Crystal & Symmetry & Case & Theory & Remark & Result & experiment \\
\hline
CuInO2 (copper indium oxide) & P4mm & at a pressure of 6 GPa & GGA-PBEsol & - & mean density of states in a window of roughly ±0.2 eV centred on EF 0.277 states/eV per atom; mean carrier speed at the Fermi energy 5.913 10⁵ m/s & - \\
Re3Mn3In2C2 & P-4m2 & ε_biax = -1.5% in the (001) plane & GGA-PBE & not the ground state & magnetization M 0.64 Bohr magnetons per atom & - \\
InY3Al2N6 & Cm & - & PET-MAD-S 1.6 (machine-learned potential) & - & cell volume per atom 14.6 Å³/atom & - \\
cubic SrTiO3 & Pm-3m & - & GGA-PBE & - & incompressibility 170 GPa & bulk modulus = 174 GPa (cubic perovskite, adiabatic) \\
Sn2GeSeTe2 & P3m1 & ε_biax = +1% in the (0001) plane & GGA-PBEsol & - & cell volume per atom 28.1 Å³/atom & - \\
δ-tungsten mononitride & - & uniaxially strained by +0.8% along [1-100] & LDA & - & cell volume per atom 10.0 Å³/atom & unstrained WN (P-6m2): volume = 10.23 Å³/atom (diffraction) \\
BaCaCd2O4 & P4/mmm & - & GGA-PBE & - & mean density of states in a window of roughly ±0.2 eV centred on EF 0.092 states/eV per atom & - \\
LaCuOSe & P4/nmm & +2% biaxial strain in the (001) plane & GGA-PBE & - & cell volume per atom 18.7 Å³/atom & unstrained LaCuOSe (P4/nmm): volume = 18.19 Å³/atom (diffraction) \\